TiReS4, freestanding sheet, biaxial in-plane strain ε = +0.75% by CHGNet 0.3.0 (machine-learned potential) -> E_strain 0.107 meV per atom, average in-plane stress (tensile positive) 0.153 N/m
CdF2, freestanding sheet by WC (remark: doubtful) -> hole effective mass (harmonic mean over directions) 1.938 m₀
WPI, freestanding sheet, biaxial in-plane strain ε = +3% by DFT (PBE) -> mean nearest-neighbor separation 2.587 angstrom, thickness excluding van der Waals radii 3.368 angstrom, minimum first-shell coordination distance d_min of W 2.427 angstrom, d_max from W to its first coordination shell 2.427 angstrom
orthorhombic MnFe7B4 (Cmm2), (001) biaxial strain, ε = +1.2% by DFT (PBEsol) -> atomic volume 8.7 A^3/atom
TiMoCo4 (F-43m) by MACE-MPA-0 (machine-learned potential) -> Hill shear modulus 61.42 GPa, E_VRH 164.9 GPa, elastic modulus C11 243.3 GPa, elastic modulus C12 140.4 GPa, elastic modulus C44 69.17 GPa, Hill-averaged Poisson ratio 0.343
trigonal Ga4Te2SeS (P3m1) by SevenNet-l3i5+D3(BJ) (machine-learned potential) -> lowest ω_opt(Γ) (< 0 if imaginary) 15.37 cm-1
orthorhombic CdZn9 (Amm2), under 10 GPa pressure by optB86b-vdW -> D(E) averaged from about 0.2 eV below to about 0.2 eV above EF 0.223 states/eV per atom
theta-Al2O3, -3% biaxial strain parallel to (001), zero out-of-plane strain by SevenNet-0+D3(BJ) (machine-learned potential) -> E_strain 22.86 meV per atom, direction-averaged in-plane stress σip (positive for tension) -13.44 GPa
cubic W (Im-3m) by revPBE (remark: doubtful) -> D(E) averaged from about 0.2 eV below to about 0.2 eV above EF 0.455 states/eV per atom
cubic CuPdNiGa (F-43m) by SevenNet-l3i5 (machine-learned potential) -> lowest ω_opt(Γ) (< 0 if imaginary) 145.8 cm-1
tetragonal NiCu2Zn (P4/mmm), +1.6% biaxial strain parallel to (001), zero out-of-plane strain by CHGNet 0.3.0 (machine-learned potential) -> E_strain 6.010 meV per atom, direction-averaged in-plane stress σip (positive for tension) 4.542 GPa
trigonal SnPtS4 (P3m1) by PBE+D3(BJ) -> a 3.607 angstrom, c lattice constant 10.92 angstrom, calculated density 5.969 g/cc, mean nearest-neighbor separation 2.482 angstrom
trigonal AgInO2 (P3m1) by DFT-LDA -> computed Eg 0.00 eV [experiment: AgInO2 (R-3m): optical gap = 1.9 eV (optical onset)]
trigonal InGa3N4 (P3m1), (0001) biaxial strain, ε = +0.5% by PBE0@PBE -> computed Eg 2.27 eV [experiment: In0.25Ga0.75N (alloy, wurtzite, P63mc): band gap = 2.71 eV (film, spectroscopic ellipsometry)]
trigonal Mn2PCl (P3m1), ferromagnetic configuration by DFT (PBE) (remark: doubtful: it includes the strain energy of another functional's geometry) -> formation enthalpy -0.13 eV per atom
Li2ZrN2 (P-3m1), +1.5% uniaxial strain along [11-20] by DFT (PBEsol) -> low-frequency dielectric constant 36.0